Computed values

1. CrRh2Te4 in C2/m: r²SCAN volume 23 Å³/atom
2. CdNi4O8 in R-3m, rhombohedral: r²SCAN volume 12 Å³/atom
3. Sc5Si3 in P63/mcm, hexagonal: r2SCAN+rVV10 volume 20 Å³/atom
4. Sc20Ir11 in Amm2, orthorhombic, ISPIN = 1: r²SCAN volume 20 Å³/atom
5. Nb3C in Pmmn, orthorhombic: r²SCAN volume 15 Å³/atom
6. Sc4SbS2 in Cmcm: r²SCAN volume 20 Å³/atom
7. CuC2N4H3 in P21/c: r2SCAN+rVV10 volume 9 Å³/atom; vs measured: volume = 9.71 Å³/atom (293 K, diffraction)
8. BaPdGe3 in I4mm: r²SCAN volume 22 Å³/atom
9. LaCuS2 in P21/c, monoclinic: r²SCAN volume 21 Å³/atom; vs measured: volume = 20.70 Å³/atom (diffraction)
10. Ta2TeS3 in Imm2, orthorhombic: r²SCAN volume 23 Å³/atom
11. Ga3AlN4 in P-4m2: r²SCAN volume 11 Å³/atom
12. Fe3Co5 in Cmmm: r²SCAN volume 11 Å³/atom
13. SnNb2Si(PO4)6 in R3, rhombohedral: r2SCANh volume 13 Å³/atom
14. M'-type gadolinium tantalate: r2SCAN+rVV10 volume 12 Å³/atom; vs measured: volume = 12.61 Å³/atom (diffraction)
15. AgCu2AsSe4 in I-42m, tetragonal: r2SCAN+rVV10 volume 22 Å³/atom
16. Cs2CaI4 in I4/mmm: r²SCAN volume 52 Å³/atom
17. BiSbTe3 in R3m, rhombohedral: r2SCAN+D4 volume 34 Å³/atom
18. Mg3ZnTe4 in P-43m, cubic: r2SCAN+rVV10 volume 32 Å³/atom
19. Mg8Hg4Zn4TeS15 in Cm, monoclinic: r2SCANh volume 23 Å³/atom
20. Co7PdSi8 in P-1, triclinic, ISPIN = 1: r²SCAN volume 12 Å³/atom
21. LaFeGe3 in I4mm, tetragonal: r²SCAN volume 19 Å³/atom; vs measured: volume = 19.01 Å³/atom (295 K, diffraction)
22. Rb3ScV2O8 in P-3m1: r2SCAN+rVV10 volume 16 Å³/atom
23. HgSnS3 in C2221: r²SCAN volume 27 Å³/atom
24. Gd15AcBi16O48 in R3, rhombohedral: r²SCAN volume 16 Å³/atom
25. lead(II) bromide in P-3m1, trigonal: r2SCAN+rVV10 volume 35 Å³/atom; vs measured: PbBr2 (Pnma): volume = 30.32 Å³/atom (diffraction)
26. BaSr4O5 in R-3m, rhombohedral: r2SCAN+rVV10 volume 18 Å³/atom
27. KErTe2 in R-3m: r²SCAN volume 35 Å³/atom; vs measured: volume = 34.06 Å³/atom (diffraction)
28. LiBa3Mg in Cmcm, orthorhombic: GGA-PBEsol volume 44 Å³/atom
29. Er2Mo2C3 in C2/m, monoclinic: r2SCAN+rVV10 volume 14 Å³/atom; vs measured: volume = 14.35 Å³/atom (diffraction)
30. RbBiCl4 in P2/c: r2SCAN+rVV10 volume 32 Å³/atom
31. Li2IrIn in F-43m, cubic: GGA-PBEsol volume 15 Å³/atom; vs measured: Li2IrIn (Fm-3m): volume = 17.01 Å³/atom (diffraction)
32. C5A3 (pentacalcium trialuminate): r²SCAN volume 13 Å³/atom; vs measured: volume = 12.70 Å³/atom (diffraction)